formula  space group  system  functional  remark  result  experiment
YPt2Al  P63/mmc  -  LAK  doubtful: it includes the strain energy of another functional's geometry  E_f -1.26 eV per atom  -
CaCu4P2  R-3m  +1% biaxial strain in the (0001) plane  MS-B86bl  -  density of electronic states g(E) within roughly 0.2 eV on either side of the Fermi level 0.190 states/eV per atom  -
Ag5Zr  Cmmm, #65  -  PBEsol  -  E_f 0.03 eV per atom  -
ScAgSe2  P-421m  -  PBEsol  -  hole conductivity effective mass (directional harmonic mean) 0.403 mₑ; isotropic shear modulus μ (Hill approximation) 31.33 GPa; VRH-averaged elastic modulus E 81.47 GPa; stiffness matrix element C11 103.5 GPa; stiffness matrix element C12 45.84 GPa  -
manganese gallium selenide (MnGa2Se4)  I-4, #82  -3.6% biaxial strain in the (001) plane  r2SCAN  -  mean atomic volume 24.3 Å3/atom  unstrained MnGa2Se4 (I-4): volume = 24.76 Å³/atom (diffraction)
BaGaGeZn2  I-4m2, #119  on the lattice of BaAu2GaGe  PBEsol  -  average distance from each atom to its closest neighbor 2.804 Å; ⟨d⟩ from the Zn site to its 5 NNs 2.656 Å  -
CuAlS2  P-4m2  at 6 GPa  PBEsol  -  frequency of the lowest Γ-point optical mode (negative values denote imaginary frequencies) 87.59 cm-1; average lattice thermal conductivity at room temperature 10.58 W/(m K); κ_ph(300 K) perpendicular to the c axis 11.35 W/(m K); lattice thermal conductivity in the c direction at room temperature 9.033 W/(m K); directionally averaged lattice thermal conductivity at room temperature without isotope scattering 10.70 W/(m K)  -
Li2Na2O4Sn  C2/m, #12  +3% uniaxial strain along [100]  CAM-B3LYP  -  calculated E_g 6.77 eV  -
C3GeSi5Sn3  Cm, #8  -  r2SCAN  -  E_f 0.37 eV per atom  -
germanium monosulfide (GeS)  P3m1, #156  -  PBEsol on HSE06 bands + SOC  doubtful  electron mobility along the c axis at room temperature 68.41 cm² V⁻¹ s⁻¹; cross-plane electron mobility (normal to the strained plane, 300 K) 68.41 cm² V⁻¹ s⁻¹  -
GeSc2Te  P63/mmc, #194  -  MACE-MPA-0 (machine-learned potential)  -  frequency of the lowest Γ-point optical mode (negative values denote imaginary frequencies) 74.95 cm-1  -
KZn2AlO4  I-42m  -  r2SCAN  -  E_f -2.13 eV per atom  -